At the r²SCAN+D4 level, bcc elemental potassium shows a volume of 75.1 Å³/atom. In experiments on it, the volume is 72.23 Å³/atom (78 K, diffraction).

At the DFT-PBE level, MgOsYLu [F-43m] shows a volume of 21.5 Å³/atom.

According to DFT-PBEsol, CrCoBr4 [Cmmm] (at 4 GPa) has a spin polarisation near the Fermi level of 99.86 % and a largest spin moment on one atom of 2.938 μB.

According to PET-OMat-S (machine-learned potential), MoNb3CN3 [Pmm2] (remark: without LO-TO splitting) has a highest zone-center phonon frequency of 649 cm-1.

According to DFT-PBEsol, caesium peroxide [Immm] ((100) in-plane biaxial strain of -1%) has a volume of 25.1 Å³/atom. In experiments on unstrained CsO (Immm), the volume is 26.11 Å³/atom (diffraction).

According to DFT-PBE, HfGeSiO6 [P2] has a mean electron effective mass of 0.72 m_e.

At the PET-OMat-S (machine-learned potential) level, tetranickel nitride [Pm-3m] shows a shear modulus (Hill average) of 63.88 GPa, a Young's modulus (Hill average) of 173.3 GPa, an elastic constant C11 of 337.0 GPa, an elastic constant C12 of 133.6 GPa and an elastic constant C44 of 46.36 GPa.

At the GFN1-xTB (tight binding) level, ordered Sn0.1Si0.9 [I-4] shows a bulk modulus of 86 GPa.

According to DFT-PBEsol, LiWO3 [Pm-3m] has a volume of 11.5 Å³/atom.

According to DFT-PBE, Ti2CaBaO6 [I4mm] has a density of 4.603 g/cm³, a mean distance to the nearest neighbour of 2.014 Å, a lattice constant a of 5.495 Å and a mean distance from the Ca site to its 12 nearest neighbours of 2.839 Å.

According to LDA (VWN), VTiS3Se [P3m1] has a net magnetic moment of 0.05 μB/atom.

At the DFT-PBE level, Ga3InB4O12 [R32] shows a lattice constant a of 9.521 Å, a lattice constant c of 7.470 Å, a density of 4.750 g/cm³, a mean distance to the nearest neighbour of 1.516 Å, a shortest distance from O to its first shell of neighbours of 1.370 Å and a longest distance from O to its first shell of neighbours of 1.391 Å.

According to PET-MAD-S 1.6 (machine-learned potential), SnCs4PCl3 [P-6m2] has a lowest optical phonon at the zone centre (negative if imaginary) of -67.50 cm⁻¹.

According to HSE06@PBE, SnHfSi2O8 [I-4m2] has a calculated band gap of 4.40 eV.

At the DFT (r2SCAN) level, MgAgY [P-62m] shows a volume of 23.5 Å³/atom. Measurements on it find a volume of 23.37 Å³/atom (diffraction).

At the DFT-PBEsol level, CsCl-type ruthenium monosilicide [Pm-3m] shows a lattice constant a of 2.911 Å, a density of 8.698 g/cm³, a mean distance to the nearest neighbour of 2.521 Å, a shortest distance from Ru to its first shell of neighbours of 2.521 Å and a longest distance from Ru to its first shell of neighbours of 2.521 Å. Experimentally, it has a = 2.9 Å (α, CsCl type) and a density of 8.5 g/cm³ (β, B2).

At the WC level, copper indium oxide [P63/mmc] (same cell size and shape as CuScO2) shows a calculated smallest direct gap of 1.064 eV.

According to WC, Li4PbSe2I2 [P4/mmm] has a calculated band gap of 0.78 eV.

At the DFT-PBE level, Mg3Zn2O5 [R-3m] (at 8 GPa) shows a lattice constant a of 2.984 Å, a lattice constant c of 36.53 Å, a density of 5.017 g/cm³, a mean distance to the nearest neighbour of 2.102 Å, a shortest distance from Mg to its first shell of neighbours of 2.085 Å and a longest distance from Mg to its first shell of neighbours of 2.103 Å.

At the HSE06@PBE level, ordered Ge0.2Si0.8C [P3m1] (same cell size and shape as HfSi4C5) shows a calculated smallest direct gap of 3.993 eV.

According to vdW-DF, ZnTaO3 [Pm-3m] has a bulk modulus of 192 GPa.

At the DFT-PBE level, Sb3GaAs4 [R3m] (same cell size and shape as In3GaAs4) shows a density of states within about 0.2 eV of the Fermi level of 0.432 states/eV per atom.

At the DFT-PBEsol level, InBNP [Cm] shows a density of 5.341 g/cm³, a mean distance to the nearest neighbour of 1.847 Å, a lattice constant a of 14.12 Å, a lattice constant b of 3.019 Å, a lattice constant c of 5.011 Å and a β of the conventional cell of 96.50 °.

At the DFT-PBEsol level, Sn7C [P-43m] shows a density of states within about 0.2 eV of the Fermi level of 0.342 states/eV per atom.

According to MS2, GaIn3Te2Se2 [C2] (remark: doubtful: it includes the strain energy of another functional's geometry) has a formation energy of -0.34 eV/atom.

At the DFT-PBEsol level, AlZnScC2 [P-4m2] (external pressure of 3 GPa) shows a lattice constant a of 3.623 Å, a lattice constant c of 4.901 Å, a density of 4.166 g/cm³, a mean distance to the nearest neighbour of 2.183 Å, a shortest distance from Zn to its first shell of neighbours of 2.181 Å and a longest distance from Zn to its first shell of neighbours of 2.562 Å.

According to DFT-PBEsol, NbTaO5 [Pm] ((001) in-plane biaxial strain of +1.6%) has a longest distance from Nb to its first shell of neighbours of 2.216 Å and a strain normal to the (001) plane of -0.996 %.

According to DFT-PBE, NbAg3Se4 [P-43m] has a formation energy of -0.45 eV/atom.

At the SCAN level, ScLaMgO4 [I4mm] shows a formation energy of -3.34 eV/atom.

At the WC level, a two-dimensional structure of ordered InSe0.5S0.5 (remark: doubtful) shows an ionization energy of 6.09 eV.

At the SevenNet-0 (machine-learned potential) level, ordered Hf0.25Zr0.75N [C2/m] shows a formation energy of -1.73 eV/atom.

At the DFT-PBEsol level, ordered Cd0.5Hg0.5S [P3m1] shows a volume of 25.2 Å³/atom.